Computed values

crystal; space group; system; functional; calculated band gap [eV]; experiment
rock-salt SnSe; Fm-3m; +1.5% biaxial strain in the (001) plane; DFT-LDA; 0.00; unstrained SnSe (orthorhombic GeS type, Pnma): band gap = 0.9 eV
In3Sn; Cmmm; -; revPBE; 0.00; In3Sn (I4/mmm): band gap = 0 eV (a metal, no gap)